DFT results

| compound | symmetry | method | result | experiment |
|---|---|---|---|---|
| Sc₈Fe₂Rh | C2/m | r²SCAN | Bader volume averaged over Sc sites 14.8 Å^3; Bader volume averaged over Fe sites 34.1 Å^3; Bader volume averaged over Rh sites 39.0 Å^3 | - |
| ScFeC₂ | P4/nmm | r²SCAN | G-modulus 97.6 GPa; modulus of elasticity in tension 247 GPa; negative ratio of transverse to axial strain 0.27; density ρ 5.00 g/cc; hydrostatic bulk modulus 175 GPa; universal anisotropy index A^U 1.2 | - |
| CaCrO₃ | Pnma | r2SCAN+U | mean net atomic charge of Ca from Bader analysis 1.60 e; mean net atomic charge of Cr from Bader analysis 2.08 e; mean net atomic charge of O from Bader analysis -1.23 e | - |
| Cs₂Nd₂PaSe₆ | C2/m | r2SCAN+rVV10 | heat of formation -1.92 eV atom⁻¹ | - |
| Sb₃SeBr₄Cl₃ | P3m1 | r2SCAN+rVV10 | n-type DOS effective mass 0.78 m₀; effective density of states in the conduction band at 300 K 1.7e+19 cm⁻³; energy distance from the lowest conduction band to the next 0.41 eV; effective mass (holes) 3.3 m₀; mdh* 8.6 m₀; hole effective density of states (Nv) at 300 K 6.3e+20 cm⁻³ | - |
| FeZn₃ | Pm3̄m | r²SCAN | unscreened free-carrier plasma energy ħω_p 6.96 eV; lowest plasmon excitation energy 14.28 eV; solar absorptance of an opaque sample 40 %; visible light transmission (VLT) through a 10 nm film 27 %; mean interband ε″ (800–2500 nm) 8.1 | - |
| hexagonal ε-niobium nitride | - | r²SCAN | heat of formation -1.33 eV atom⁻¹ | NbN (ε, hexagonal, P63/mmc): formation enthalpy = -234 kJ/mol |
| calcium chromate (CaCrO₄) | Cmcm | r²SCAN | energy above hull (E_hull) 41 meV per atom; atomization energy per atom 5.31 eV atom⁻¹; density ρ 2.84 g/cc | CaCrO4 (I41/amd): density = 3.12 g/cm³ |
| Ti₄Ir₇Sn₆ | Im3̄m | r²SCAN | heat of formation -0.34 eV atom⁻¹ | - |
| Ir₂ZnAl₈ | C2/m | r²SCAN | mean interband ε″ (800–2500 nm) 32 | - |
| K₃Sr₂SbO₆ | C2/m | r²SCAN | energy above hull (E_hull) 0.0 meV per atom; atomization energy per atom 4.32 eV atom⁻¹; density ρ 4.25 g/cc; ΔEf with SOC -2.170 eV atom⁻¹ | - |
| Mg₄ZnSn | R3̄m | r²SCAN | spectral reflectance R(λ) at 450 nm 63 %; spectral reflectance R(λ) at 550 nm 44 %; spectral reflectance R(λ) at 633 nm 28 %; spectral reflectance R(λ) at 650 nm 26 % | - |
| Ca₂MgCu₂ | Immm | r²SCAN | interband ε2 at 3 eV 3.6; interband ε2 at 5 eV 2.7 | - |
| La₂NiPd₃Al₂ | P3m1 | r²SCAN | interband ε2 at 3 eV 10; interband ε2 at 5 eV 6.1 | - |
| Cu₅Ga₂S₇ | C2 | r²SCAN | unscreened plasma frequency 2.72 eV; Fermi velocity vF (rms) 2.89 ×10⁵ m/s; figure of merit ρ0λ 21.5 ×10⁻¹⁶ Ω m²; minimum plasma energy ħω_p 2.50 eV; plasma frequency along the direction where it is highest 3.00 eV; ρ × λ (best axis) 17.2 ×10⁻¹⁶ Ω m² | - |
| Bi(N3)3 | P-1 | r2SCAN+rVV10 | energy above hull (E_hull) 567 meV per atom; atomization energy per atom 4.05 eV atom⁻¹; density ρ 4.14 g/cc; ΔEf with SOC 0.570 eV atom⁻¹ | - |
| Sc4RuIr3 | I4/mmm | r²SCAN | G-modulus 86.0 GPa; modulus of elasticity in tension 222 GPa; negative ratio of transverse to axial strain 0.29; density ρ 10.8 g/cc; hydrostatic bulk modulus 174 GPa; universal anisotropy index A^U 0.01 | - |
| FrBiS2 | R-3m | r2SCAN+rVV10 shifted to the HSE06 gap | refractive index in the long-wavelength limit 2.74; ε∞ 7.53; 589 nm refractive index 3.06; optical anisotropy Δn in the long-wavelength limit 0.195; birefringence Δn at 589 nm 0.290; threshold energy for direct absorption of 1 per micrometer 2.58 eV | - |
| Zr₃GeCN | P3̄m1 | r²SCAN | width of the hyperbolic frequency range 0.00 eV; mean interband ε″ (800–2500 nm) 42 | - |
| ZrW₂Fe₉ | R3̄m | r²SCAN | unscreened plasma frequency 2.76 eV; Fermi velocity vF (rms) 2.65 ×10⁵ m/s; figure of merit ρ0λ 18.4 ×10⁻¹⁶ Ω m²; minimum plasma energy ħω_p 2.66 eV; plasma frequency along the direction where it is highest 2.80 eV; ρ × λ (best axis) 17.5 ×10⁻¹⁶ Ω m² | - |
| Sc₃NiAl₂C | Fd3̄m | r²SCAN | electronic density of states at the Fermi level N(EF) 0.36 per eV per atom | - |
| In2Se3 | I41md | r2SCAN+rVV10 | hydrostatic pressure coefficient of the energy gap -13.6 meV/GPa; computed hydrostatic deformation potential of the gap (dE_g/dlnV) 0.25 eV; computed derivative of the smallest direct gap with respect to ln V 0.25 eV; hydrostatic bulk modulus 18.5 GPa | In2Se3 (beta' (monoclinic, layered), C2/m): bulk modulus = 41.7 GPa (powder, synchrotron XRD in diamond anvil cell) |
| Ni3RhSe4 | P-43m | r²SCAN | asymmetry parameter η of the Se EFG tensor 0.00 | - |
| Zr4Ru5Al | P4/mmm | r²SCAN | σ_abs/V for a small spherical nanoparticle in water at λ = 400–700 nm 9.4 μm²/μm³; σ_abs/V for a small spherical nanoparticle in water at λ = 700–1350 nm 4.6 μm²/μm³ | - |